First-principles data

Formula, Symmetry, System, experiment, Theory, Remark, Result
InAl₄GaN₆, Cm, -, -, PBEsol, -, crystallographic density D_x 4.586 g/cm3; average nearest-neighbor distance 1.911 Å; a-axis length 16.63 Å; unit cell dimension b 3.180 Å; c 5.156 Å; angle between the a and c axes of the conventional cell 90.22 degrees
wurtzite CdO, P6₃mc, -, CdO (phase not stated): optical gap 2.1 eV (table mostly from optical gaps), HSE06, -, calculated E_g 1.12 eV
NbPt₂, Immm, -, -, MACE-MPA-0 (machine-learned potential), -, enthalpy of formation -0.71 eV atom⁻¹
Pt₅Cu₃Al₂, C2/m, "Zn_Pt (next to 2 Al, 4 Cu and 6 Pt), 20% Zn substitution", -, LDA, -, DOS within ~0.4 eV of E_F 0.474 states/eV per atom
KNbS₂(112̄0) surface, P6₃/mmc, film 8.5 angstroms in thickness, -, PBEsol, -, average nearest-neighbor distance 2.576 Å; distance between the top and bottom atomic planes of the slab 8.240 Å; separation of the closest pair of atoms 2.370 Å
Sn, -, "slab cut parallel to the (100) plane, t ≈ 12 Å, outermost Sn atoms replaced with Sb", -, PBEsol, "doubtful: the k-mesh, or the interpolation on it, may be too coarse", DOS within ~0.2 eV of E_F 0.504 states/eV per atom
SiGe, P3m1, "neutral Cu interstitial, 32-atom cell", -, PBE, -, maximum host-atom displacement 0.091 Å
HfZrAs₂, P6̄m2, "P_As (next to 6 Zr), site fraction 1/16", -, PBE, -, a-axis length 3.812 Å; c 12.84 Å; average distance from the impurity site to the 6 nearest atoms 2.735 Å; relative change in mean atomic volume -0.519 %
HfGe₂TiO₈, C222, -, -, PBE, -, crystallographic density D_x 5.763 g/cm3; average nearest-neighbor distance 1.937 Å; a-axis length 5.360 Å; unit cell dimension b 10.01 Å; c 5.365 Å; average distance from Ge to its 6 nearest neighbors 1.933 Å
β-PtI₂(001) surface, -, film 6.7 angstroms in thickness, -, PBEsol, -, ionization energy 5.51 eV
Co₂GeSi(100) surface, P2₁, film 8.9 angstroms in thickness, -, PBEsol, -, work function Φ 4.59 eV
AgCuAl₂, P6̄m2, "In_Ag, 11.1% In substitution", -, PBE, -, DOS within ~0.4 eV of E_F 0.316 states/eV per atom
D0a TaNi₃, -, -, volume 12.34 Å³/atom (diffraction), PBE, -, atomic volume 12.4 A^3/atom
FeCo₂, P3̄m1, "Pt_Fe, 11.1% Pt substitution", -, PBEsol, -, DOS within ~0.4 eV of E_F 1.143 states/eV per atom; spin polarization ratio near the Fermi energy -45.55 %; net spin magnetic moment per cell 49.82 μB; highest spin moment of any atom 2.401 μB
TaNbC2, Pmma, "Pb substituting for Nb, 1 in 8", -, PBEsol, -, DOS within ~0.4 eV of E_F 0.406 states/eV per atom
BaSrZrTiO₆, Pmmm, -, -, revPBE, doubtful, m_h* (harmonic average over directions) 1.352 m0
Mg₂Cd₄SSe₅, P3m1, -, -, r2SCAN+rVV10, -, atomic volume 27.0 A^3/atom
ceria (CeO₂), -, "neutral V_Ce, supercell of 24 atoms, under cerium-rich conditions", -, SevenNet-0 (machine-learned potential), -, formation enthalpy 16.43 eV
K₄SeTe, R3̄m, -, -, MACE-MPA-0 (machine-learned potential), -, atomic volume 42.5 A^3/atom
MoW₂S₆, Cm, "nanosheet, 2L", -, r2SCAN+D3(BJ), -, electron effective mass m* 0.36 m0
GeSiCSn, P3m1, "(11-20) surface, 5.6 Å film", -, PBEsol, -, DOS within ~0.2 eV of E_F 0.331 states/eV per atom
CdAlGaTe₄, I4̄, -, -, PET-OMAD-S (machine-learned potential), -, elastic stiffness c44 24.85 GPa; maximum phonon frequency at Γ (simulation cell) 325.2 cm⁻¹; alloy formation enthalpy from the I4̄ parent compounds CdAl₂Te₄ and CdGa₂Te₄ 3.244 meV/atom; Poisson's ratio (Hill) 0.253; longitudinal sound velocity v_l (polycrystalline) 3.078 km s⁻¹; transverse acoustic velocity v_T in polycrystalline form 1.769 km s⁻¹
PtSeTe, Cm, "S_Se (site 2 of 3), site fraction 1/9", -, PBEsol, -, a-axis length 12.07 Å; unit cell dimension b 3.897 Å; c 8.482 Å; average distance from the impurity site to the 3 nearest atoms 2.444 Å; relative change in mean atomic volume -0.181 %
hcp Ni(0001) surface, P6₃/mmc, film 8.0 angstroms in thickness, "Ni (Fm-3m): mean surface energy 1.94 J/m² (at melting point, in vacuum, zero creep)", EAM (force field), -, specific surface energy 1.57 J/m²